When Al0.5In0.5N (alloy, wurtzite, P63mc) is measured, the optical gap is 2.56 eV (film, sputtered on sapphire, degenerate n-type 10^20-10^21 cm-3, Burstein-Moss shifted).
Q: What does PBE0@PBE give for InAlN2 (R3m) (at 1.5 GPa)?
A: The theoretical band gap is 2.55 eV.

Task: estimate the PBE result for SrCo₂P₂ (I4/mmm) (under uniaxial strain of +0.8% in the [001] direction).
Answer: theoretical band gap 0.00 eV

In experiments on Al2Cu (Al2Cu type, I4/mcm), the band gap is 0 eV (a metal, no gap).
Task: estimate the r²SCAN result for Al2Cu (P-3m1).
Answer: theoretical band gap 0.00 eV

In the lab, RuO2 (P42/mnm) at ambient pressure shows a band gap of 0 eV (a metal, no gap).
Q: What does WC give for rutile ruthenium oxide (under 4.5 GPa)?
A: The theoretical band gap is 0.00 eV.

Task: estimate the PBE result for Ta₃Ti₂WN₆ (P3) ((0001) biaxial strain, ε = -1.2%).
Answer: theoretical band gap 0.00 eV

Task: estimate the r²SCAN result for VZr₂N₃ (I4/mmm) (same cell size and shape as HfZr₂N₃).
Answer: theoretical band gap 0.00 eV

Q: What does HSE03 give for aluminium tantalate (Cmc2₁)?
A: The theoretical band gap is 4.57 eV.

Task: estimate the PBEsol result for dimanganese antimonide (P4/nmm) (alternating spin-up and spin-down (110) planes).
Answer: theoretical band gap 0.00 eV

Q: What does PBE0 give for Sc2InGaO6 (P-3m1)?
A: The theoretical band gap is 4.53 eV.

Q: What does PBE0 give for In2Al2PBi3 (Pmm2) (+0.75% shear strain between [001] and [100])?
A: The theoretical band gap is 0.00 eV.

Task: estimate the WC result for CoPtPdNi (P4mm).
Answer: theoretical band gap 0.00 eV

Task: estimate the GW (G₀W₀@PBE) result for HfPtS4 (P2/m) (remark: doubtful: the step to a band edge, which was taken from another method's bands, may not hold here).
Answer: theoretical band gap 1.33 eV

Task: estimate the r²SCAN result for ScBN₂ (R3m) (same cell size and shape as InBN₂).
Answer: theoretical band gap 2.69 eV

Q: What does PBE+D3(BJ) give for ordered W₀.₅Mo₀.₅S₁.₂₅Te₀.₇₅ (Cm) ((010) biaxial strain, ε = -1.5%)?
A: The theoretical band gap is 0.93 eV.

Experiment gives unstrained NbAl3 (tI8 (Al3Ti type), I4/mmm) a band gap of 0 eV (a metal, no gap).
Q: What does revPBE give for D022 niobium trialuminide (I4/mmm) (+3.6% [001] uniaxial strain, lateral dimensions fixed)?
A: The theoretical band gap is 0.00 eV.

Task: estimate the revPBE result for PbGeCSi (R3m) (under 4 GPa).
Answer: theoretical band gap 0.00 eV

Task: estimate the HSE06@PBE result for GaBAs₂ (R3m) (under 6 GPa).
Answer: theoretical band gap 0.80 eV

Q: What does HSE03 give for ordered ZnSe₀.₂₅Te₀.₇₅ (P-4m2)?
A: The theoretical band gap is 1.92 eV.

Q: What does HSE06+D3(BJ)-ATM give for titanium orthosilicate (I4₁md)?
A: The theoretical band gap is 3.39 eV.

Task: estimate the r2SCAN0 result for Hf2TiS3Se3 (P3m1) (-2.4% biaxial strain in the (0001) plane) (remark: doubtful: the step to a band edge, which was taken from another method's bands, may not hold here).
Answer: theoretical band gap 1.23 eV

Q: What does HSE06@PBE give for a two-dimensional crystal of CaHgCl₄?
A: The theoretical band gap is 3.88 eV.

Q: What does HSE06 give for K2Na3I5 (I4/mmm)?
A: The theoretical band gap is 4.68 eV.

Q: What does r²SCAN give for ordered Ta₀.₈₇₅Nb₀.₁₂₅ (Im-3m)?
A: The theoretical band gap is 0.00 eV.

Q: What does HSEsol give for cubic perovskite lead titanium oxide (starting symmetry: Pmmm)?
A: The theoretical band gap is 2.68 eV.

Measurements on Bi (phase not stated) find a band gap of 0.8 eV (monolayer, planar honeycomb bonded to SiC(0001), topologically nontrivial gap).
Task: estimate the LDA result for Bi (P4/nmm) (remark: doubtful).
Answer: theoretical band gap 0.00 eV

Q: What does HSE06@PBE give for lutetium orthoaluminate (P6₃/mmc) ((10-10) biaxial strain, ε = -0.5%)?
A: The theoretical band gap is 5.50 eV.

In experiments on unstrained Se (P3121), the band gap is 1.74 eV.
Q: What does HSE06@PBE give for elemental selenium (P3₁21) ((0001) biaxial strain, ε = -2.4%)?
A: The theoretical band gap is 0.76 eV.

Q: What does HSEsol give for Ca₃TaO₄ (Pm-3m)?
A: The theoretical band gap is 0.00 eV.

As measured, Re3B (Cmcm) has a band gap of 0 eV (a metal, no gap).
Q: What does r²SCAN give for Re₃B (Cmcm)?
A: The theoretical band gap is 0.00 eV.

In experiments on unstrained LaCo2P2 (I4/mmm), the band gap is 0 eV (a metal, no gap).
Task: estimate the PBEsol result for ThCr2Si2-type LaCo₂P₂ (biaxially strained by +3% in the (110) plane, cell otherwise fixed).
Answer: theoretical band gap 0.00 eV

Task: estimate the HSE03 result for HgMnS₂ (P3m1) (same cell size and shape as HgZnS₂).
Answer: theoretical band gap 0.85 eV

Q: What does LDA give for SrCd₂As₂ (P-3m1) (same cell size and shape as SrCd₂P₂)?
A: The theoretical band gap is 0.28 eV.